Calculated properties

Pt3Ni5 (Cmmm) by EAM (force field) → cell volume per atom 12.0 Å^3/atom
MgCdSe2 (R-3m) by r²SCAN → cell volume per atom 21.8 Å^3/atom
MgPb2HgSe4 (I-42m) by PBEsol → cell volume per atom 32.8 Å^3/atom
IrGa2O6 (Pnnm) by MACE-MPA-0 (machine-learned potential) → cell volume per atom 11.2 Å^3/atom
PdFeTe2 (P-3m1) by PBEsol → cell volume per atom 18.8 Å^3/atom
HfZrS2Se2 (P21/m) by PET-OMat-S+D3(BJ) (machine-learned potential) → cell volume per atom 23.2 Å^3/atom
Ti4AlSb (C2/m) by r2SCAN+SOC → cell volume per atom 17.3 Å^3/atom
Zr2IrPtCu2Al2 (P-4m2) by r2SCAN+rVV10 → cell volume per atom 15.6 Å^3/atom
Zn2Cr3O8 (C2/m) by MACE-MPA-0 (machine-learned potential) → cell volume per atom 11.1 Å^3/atom
Hf5Pd (P2/m) by PBEsol → cell volume per atom 20.0 Å^3/atom
TiZnBi (I4/mmm) by r²SCAN → cell volume per atom 20.4 Å^3/atom
La3Al3Ga2SnO14 (P321) by r²SCAN → cell volume per atom 12.9 Å^3/atom
LuMoO4Cl (P-1) by HSE06 → cell volume per atom 16.9 Å^3/atom
Y4AgIn (P4/mmm) by PBEsol → cell volume per atom 26.9 Å^3/atom
Ag2SiTe3 (Cc) by r2SCAN+D3(BJ)-ATM → cell volume per atom 29.9 Å^3/atom
Fe3Co2Pd (P4/mmm) by PBEsol → cell volume per atom 11.7 Å^3/atom
Nb12AlSi5C6 (P-62m) by PBEsol → cell volume per atom 13.7 Å^3/atom
CaMg2Bi2 (Fmmm) by PET-OMAD-S (machine-learned potential) → cell volume per atom 28.9 Å^3/atom [experimental value: CaMg2Bi2 (P-3m1): volume 29.76 Å³/atom (diffraction)]
Zr3Rh2PdAlIn2 (Amm2) by MS-B86bl → cell volume per atom 18.5 Å^3/atom
BaZnP (C2/m) by PBEsol → cell volume per atom 26.3 Å^3/atom
RuAs3 (P-1) by PBEsol → cell volume per atom 18.0 Å^3/atom
NbIrIn (P-62m) by r²SCAN → cell volume per atom 17.2 Å^3/atom
InZnVF6 (P312) by PBEsol → cell volume per atom 15.9 Å^3/atom
SrCuGe2 (P21/m) by PBEsol → cell volume per atom 20.1 Å^3/atom
Sr4ZnIn (P4/mmm) by r²SCAN → cell volume per atom 39.1 Å^3/atom
MnCo5 (P4/mmm) by MEAM (force field) → cell volume per atom 11.2 Å^3/atom
CsK2Cl3 (Immm) by r²SCAN → cell volume per atom 35.3 Å^3/atom
NiAsS (nickel arsenide sulfide) (Pca21) by SevenNet-0 (machine-learned potential) → cell volume per atom 15.2 Å^3/atom [experimental value: NiAsS (P213): volume 15.28 Å³/atom (diffraction)]
Ta3NbRh12 (Im-3m) by MACE-MPA-0 (machine-learned potential) → cell volume per atom 14.9 Å^3/atom
K2MnH6 (Fm-3m) by LDA → cell volume per atom 13.4 Å^3/atom
Au4In5Sn3 (I-42m) by MACE-MPA-0 (machine-learned potential) → cell volume per atom 25.4 Å^3/atom
MgZrZnSn (P-1) by PET-MAD-S 1.6 (machine-learned potential) → cell volume per atom 19.7 Å^3/atom